{"formula": "Ta2Pd", "sg": "#140", "xc": "rVV10", "average volume per atom [Å^3/atom]": 18.0}
{"formula": "PtPdHgIn", "sg": "#47", "case": "at 4 GPa", "xc": "r2SCAN", "average volume per atom [Å^3/atom]": 17.2}
{"formula": "C12H10Cl2HgN2O4", "sg": "#2", "xc": "SevenNet-l3i5+D3(BJ) (machine-learned potential)", "average volume per atom [Å^3/atom]": 10.4, "experimental value": "volume = 11.63 Å³/atom (298 K, diffraction)"}
{"formula": "LiLa2FeO6", "sg": "#148", "case": "-2% biaxial strain in the (11-20) plane", "xc": "HSE06", "remark": "not the ground state", "average volume per atom [Å^3/atom]": 10.9}
{"formula": "MnHg3Se4", "sg": "#215", "case": "spins ferromagnetic", "xc": "PBEsol", "average volume per atom [Å^3/atom]": 27.6}
{"formula": "post-perovskite Al2O3", "xc": "r2SCAN", "average volume per atom [Å^3/atom]": 8.1, "experimental value": "Al2O3 (R-3c): volume = 8.50 Å³/atom (diffraction)"}
{"formula": "CsNa2PSe4", "sg": "#121", "xc": "r2SCAN", "average volume per atom [Å^3/atom]": 31.2}
{"formula": "MoAg", "sg": "R-3m", "xc": "EAM (force field)", "average volume per atom [Å^3/atom]": 17.4}
{"formula": "cubic perovskite LaTiO3", "case": "at 4 GPa", "xc": "PET-MAD-S 1.6 (machine-learned potential)", "average volume per atom [Å^3/atom]": 11.9, "experimental value": "LaTiO3 (Pm-3m) at ambient pressure: volume = 12.05 Å³/atom (diffraction)"}
{"formula": "Ba2HfO4", "sg": "#139", "xc": "PBEsol", "average volume per atom [Å^3/atom]": 16.4}
{"formula": "Li4Co7O16", "sg": "#4", "xc": "vdW-DF2", "average volume per atom [Å^3/atom]": 10.2}
{"formula": "AgNi2IO6", "sg": "R3", "case": "+1% biaxial strain in the (0001) plane", "xc": "r2SCAN", "remark": "not the ground state", "average volume per atom [Å^3/atom]": 11.6}
{"formula": "Mg3BN3", "sg": "#123", "xc": "MACE-MPA-0 (machine-learned potential)", "average volume per atom [Å^3/atom]": 10.9, "experimental value": "Mg3BN3 (P63/mmc): volume = 12.46 Å³/atom (diffraction)"}
{"formula": "C22H18B2", "sg": "#14", "case": "at 4 GPa", "xc": "PET-OMat-S+D3(BJ) (machine-learned potential)", "remark": "doubtful: it relaxed to a cell whose proportions differ from the given one's by over 8%", "average volume per atom [Å^3/atom]": 7.5, "experimental value": "C22H18B2 (P21/c) at ambient pressure: volume = 9.31 Å³/atom (108 K, diffraction)"}
{"formula": "Gd2CN2O2", "sg": "#164", "xc": "SevenNet-l3i5 (machine-learned potential)", "average volume per atom [Å^3/atom]": 14.8}
{"formula": "Fe7Co2Al3", "sg": "#8", "xc": "EAM (force field)", "average volume per atom [Å^3/atom]": 12.4}